DFT results

When GeO2 (P42/mnm) is measured, the band gap is 4.68 eV (rutile, 10 K, optical absorption). rutile germanium dioxide (P4_2/mnm) was studied in HSE06@PBE, where its theoretical maximum gap around the Fermi energy equals 3.427 eV and its theoretical HOMO-LUMO gap equals 3.427 eV.